Simulation summary

Compound	Space group	System	Method	Remark	Result	measured
BiRu$_2$Sb	Pmc2$_1$, #26	m/n superlattice, m = 1, n = 1	TM	-	density of states within about 0.4 eV of the Fermi energy 0.883 states/eV per atom	-
CuAgSc$_2$	Cmcm, #63	-	MACE-MPA-0 (machine-learned potential)	-	G$_{VRH}$ 35.17 GPa; Young's modulus (Voigt–Reuss–Hill average) 91.15 GPa; max. Γ phonon freq. (computed cell) 198.0 cm-1; polycrystalline Poisson's ratio ν (Hill average) 0.296; polycrystalline P-wave velocity 4.600 km/s; speed of sound (shear waves, polycrystal) 2.476 km/s	-
CdZnC$_2$N$_4$	R$\bar{3}$m, #166	m/n superlattice, m = 1, n = 1	GGA-PBEsol	-	compression modulus 108 GPa	-
PbSnBa$_2$O$_6$	P4/mmm, #123	m/n superlattice, m = 1, n = 1	GGA-PBEsol	-	density of states within about 0.4 eV of the Fermi energy 0.330 states/eV per atom; G$_{VRH}$ 79.82 GPa; Young's modulus (Voigt–Reuss–Hill average) 198.3 GPa; polycrystalline Poisson's ratio ν (Hill average) 0.242; polycrystalline P-wave velocity 5.488 km/s; speed of sound (shear waves, polycrystal) 3.201 km/s	-
GaHf$_2$C	R3m, #160	-	r²SCAN	-	unit-cell edge length a 3.265 Å; unit-cell parameter c 21.13 Å; calculated density 11.20 g/cm3; average distance from each atom to its closest neighbor 2.428 Å; mean nearest-neighbour (NN) distance of carbon for a coordination number of 6 2.261 Å	-
AlB2-type WB$_2$	P6/mmm, #191	-	HSE	-	V/N 8.7 A^3/atom	volume = 8.03 Å³/atom (diffraction)
GaAlTiCd	Pmm2, #25	m/n superlattice, m = 2, n = 2	GGA-PBEsol	doubtful: differences from other cells or methods may come from unequal k-meshes, smearings or other settings	G$_{VRH}$ 63.65 GPa; Young's modulus (Voigt–Reuss–Hill average) 159.1 GPa	-
Y$_3$AsTe$_2$	P$\bar{3}$m1, #164	-	MACE-MPA-0 (machine-learned potential)	-	compression modulus 64 GPa	-
RhSiS	P21/c	-	GGA-PBEsol	-	V/N 15.2 A^3/atom	-
AuPd$_2$Ni$_2$	Pmmm, #47	m/n superlattice, m = 1, n = 1	GGA-PBEsol	-	calculated density 12.96 g/cm3; average distance from each atom to its closest neighbor 2.611 Å; unit-cell edge length a 2.736 Å; cell length b 3.522 Å; unit-cell parameter c 14.02 Å; mean nearest-neighbour (NN) distance of nickel for a coordination number of 11 2.630 Å	-
CrB-type YGe	-	-	MACE-MPA-0 (machine-learned potential)	-	V/N 23.0 A^3/atom	-
InHf$_2$Mg	P4/mmm, #123	-	HISS	-	calculated energy band gap 0.00 eV	-